DFT results

According to GGA-PBE, Ga4PAs2Sb (Pm) (-2.4% biaxial strain in the (001) plane) has an a of 5.659 angstrom, a b lattice parameter of 4.003 angstrom, a lattice constant c of 8.330 angstrom, a ρ of 5.117 g cm⁻³, a mean nearest-neighbour (NN) spacing of 2.444 angstrom and a d_min(As–first shell) of 2.452 angstrom. According to revPBE, Tl9Sb2AsS9 (P3m1, No. 156) (+3% (11-20) biaxial strain, out-of-plane dimension fixed) (remark: doubtful) has a m_e* of 0.45 m0. According to r²SCAN+D3(BJ)-ATM, 1T-HfS2 (under uniaxial strain of -2% in the [1-100] direction) has a cell volume per atom of 22 A^3/atom. At the LDA level, SrSnZr2O6 (Pmm2) (remark: doubtful: it includes the strain energy of another functional's geometry) shows a formation energy of -3.2 eV per atom. According to GGA-PBEsol, GeSi2C2Sn (Cm, No. 8) (under uniaxial strain of -1% in the [001] direction) has a DOS near E_F (about ±0.2 eV) of 0.099 states/eV per atom, a strain energy E_s of 0.653 meV/atom and a uniaxial stress σ (positive in tension) of -1.385 GPa. According to r²SCAN, orthorhombic ZnSiN2 (Pna2_1, No. 33) (+2.4% (010) biaxial strain) has a longest Si–neighbour distance in the first coordination sphere of 1.769 angstrom and a strain perpendicular to the (010) plane of -1.506 %. At the GGA-PBEsol level, bcc In shows a cell volume per atom of 26 A^3/atom. In the lab, In (I4/mmm) shows a volume of 25.49 Å³/atom (diffraction). According to r²SCAN, europium zinc selenide (Eu2ZnSe3) (I4/mmm, No. 139) has a maximum spin magnetic moment on a single atom of 6.429 μ_B. At the LDA level, KNbO3 (Amm2) (+2% uniaxial strain along [100]) shows a strain energy E_s of 5.732 meV/atom and a uniaxial stress σ (positive in tension) of 7.257 GPa. At the PET-OMAD-S (machine-learned potential) level, indium gallium arsenide (In3Ga4As7) (R3m, No. 160) shows an elastic modulus C44 of 25.61 GPa. At the WC level, ZnPbSeTe (R3m, No. 160) shows a m_e* of 0.45 m0. According to HSE06@PBE, HfSiO4 (I4_1md, No. 109) has a theoretical bandgap energy of 5.3 eV. Experiment gives HfSiO4 (amorphous) a band gap of 6.0 eV. According to MACE-MPA-0 (machine-learned potential), PbSi6C7 (R3m, No. 160) has a G_Hill of 125.6 GPa, a Young's modulus (Voigt–Reuss–Hill average) of 313.5 GPa, an elastic modulus C11 of 379.2 GPa, an elastic modulus C12 of 117.5 GPa, an elastic modulus C13 of 105.9 GPa and an elastic modulus C33 of 455.5 GPa. At the LDA level, LuAlO3 (R32) shows a lowest zone-center optical phonon frequency (negative if imaginary) of 141.3 cm-1, an orientationally averaged electronic relative permittivity ε_r,∞ of 3.982, an isotropically averaged refractive index n(λ → ∞) of 1.995 and an extraordinary minus ordinary refractive index of -0.073. Experimentally, LuAlO3 (Pnma) has a refractive index of 1.94 (298 K, Ce-activated). At the r²SCAN level, Zn3V2O8 (Cmce) shows a cell volume per atom of 11 A^3/atom. According to GGA-PBE, TiWO5 (Pmn21) (-0.75% biaxial strain in the (100) plane) has a m_e* of 0.70 m0. According to AM05, FeCo2Pt (Pmm2) (+2.4% uniaxial strain along [010], other dimensions held) has a DOS near E_F (about ±0.2 eV) of 0.941 states/eV per atom, an electron spin polarization in an energy window around E_F of -60.02 % and a maximum spin magnetic moment on a single atom of 2.767 μ_B. At the HSE06@PBE level, α-Si3N4 (+1% (0001) biaxial strain, out-of-plane dimension fixed) shows a theoretical minimum direct energy gap of 6.008 eV. Measurements on unstrained Si3N4 (P31c) find an optical gap of 5.6 eV (powder, diffuse reflectance edge). According to r²SCAN+D3(BJ), 14H-SiC (P3m1) has a theoretical minimum direct energy gap of 3.338 eV. As measured, SiC (cubic, F-43m) has a smallest direct gap of 6.0 eV (300 K). According to GGA-PBE, a sheet of BN has an a of 2.513 angstrom, a mean nearest-neighbour (NN) spacing of 1.451 angstrom and a distance between the outermost atomic planes of 0.000 angstrom. According to GGA-PBE, HgSrPI (Pmm2, No. 25) (remark: doubtful) has a hole effective mass m_h* harmonically averaged over directions of 0.595 m0. At the GGA-PBEsol level, Al3Ga3P5As (P3m1, No. 156) shows an a of 3.870 angstrom, a lattice constant c of 19.13 angstrom, a ρ of 3.479 g cm⁻³, a mean nearest-neighbour (NN) spacing of 2.371 angstrom, a d_min(Al–first shell) of 2.368 angstrom and a longest Al–neighbour distance in the first coordination sphere of 2.408 angstrom. At the GGA-PBEsol level, magnesium manganese oxide (Mg3MnO4) (Pm-3m, No. 221) (+2% (001) biaxial strain) shows a net magnetic moment μ of 0.0 Bohr magnetons per atom. According to AM05, Ni6Pd2Ge7Si (Pm, No. 6) (-0.5% (001) biaxial strain) has a DOS near E_F (about ±0.4 eV) of 0.317 states/eV per atom.